Calculated properties

TeO3 in R-3c by PBEsol => isotropic average of the lattice thermal conductivity tensor at room temperature 48.85 W/m-K, in-plane (⊥ c) lattice thermal conductivity at room temperature 41.71 W/m-K, c-axis component of the lattice thermal conductivity tensor at room temperature 63.14 W/m-K, average κL at room temperature (isotopically pure) 50.52 W/m-K
Li2CN2 in I4/mmm by PET-OMat-S (machine-learned potential) => isotropic average of the lattice thermal conductivity tensor at room temperature 13.65 W/m-K, in-plane (⊥ c) lattice thermal conductivity at room temperature 13.88 W/m-K, c-axis component of the lattice thermal conductivity tensor at room temperature 13.20 W/m-K, average κL at room temperature (isotopically pure) 13.86 W/m-K
InGaAs2 in Pmc21 by PET-MAD-S 1.6 (machine-learned potential) => isotropic average of the lattice thermal conductivity tensor at room temperature 17.19 W/m-K, average κL at room temperature (isotopically pure) 17.27 W/m-K; vs experimental value: In0.5Ga0.5As (alloy, F-43m): thermal conductivity = 0.05 W/(cm K), or 5 W/(m K) (polycrystal, lattice part, minimum of the alloy series)
Ga5AlP6 in P3m1, #156 by PET-OMAD-S+D3(BJ) (machine-learned potential) => isotropic average of the lattice thermal conductivity tensor at room temperature 53.74 W/m-K, in-plane (⊥ c) lattice thermal conductivity at room temperature 59.64 W/m-K, c-axis component of the lattice thermal conductivity tensor at room temperature 41.94 W/m-K, average κL at room temperature (isotopically pure) 56.44 W/m-K
PtSe2 in Fd-3m by PET-OMAD-S+D3(BJ) (machine-learned potential) => isotropic average of the lattice thermal conductivity tensor at room temperature 19.79 W/m-K, average κL at room temperature (isotopically pure) 20.31 W/m-K; vs experimental value: PtSe2 (P-3m1): thermal conductivity = 4.6 W/(m K) (give or take 0.7, along c, at room temperature, by frequency-domain thermoreflectance, on a bulk crystal)
ScSeF in Cmcm by PET-MAD-S 1.6 (machine-learned potential) => isotropic average of the lattice thermal conductivity tensor at room temperature 4.590 W/m-K, average κL at room temperature (isotopically pure) 4.640 W/m-K
Li2CuAs in F-43m, #216 by r2SCAN (remark: doubtful: two programs disagree under PBEsol) => isotropic average of the lattice thermal conductivity tensor at room temperature 2.640 W/m-K, average κL at room temperature (isotopically pure) 2.662 W/m-K
diamond-cubic Ge in Fd-3m by PET-OMat-S (machine-learned potential) => isotropic average of the lattice thermal conductivity tensor at room temperature 48.76 W/m-K, average κL at room temperature (isotopically pure) 54.33 W/m-K; vs experimental value: thermal conductivity = 0.599 W/(cm K) (300 K, high-purity)
Ga2GeTe in I-42d by r2SCAN (remark: doubtful: two programs disagree under PBEsol) => isotropic average of the lattice thermal conductivity tensor at room temperature 10.05 W/m-K, in-plane (⊥ c) lattice thermal conductivity at room temperature 10.10 W/m-K, c-axis component of the lattice thermal conductivity tensor at room temperature 9.963 W/m-K, average κL at room temperature (isotopically pure) 10.35 W/m-K
gallium(III) antimonide (GaSb), applied [001]–[110] shear of +1.2% by PET-OMAD-S (machine-learned potential) => isotropic average of the lattice thermal conductivity tensor at room temperature 27.37 W/m-K, average κL at room temperature (isotopically pure) 28.00 W/m-K; vs experimental value: unstrained GaSb (F-43m): thermal conductivity = 40 W/(m K) (300 K)
GaAl2As2Sb in I-4m2, +0.75% uniaxial strain along [100] by PET-OMat-S (machine-learned potential) => isotropic average of the lattice thermal conductivity tensor at room temperature 25.69 W/m-K, in-plane (⊥ c) lattice thermal conductivity at room temperature 28.57 W/m-K, average κL at room temperature (isotopically pure) 26.06 W/m-K
ordered In0.6Ga0.4As in I-4m2, #119 by PET-OMAD-S (machine-learned potential) => isotropic average of the lattice thermal conductivity tensor at room temperature 12.45 W/m-K, in-plane (⊥ c) lattice thermal conductivity at room temperature 14.08 W/m-K, average κL at room temperature (isotopically pure) 12.49 W/m-K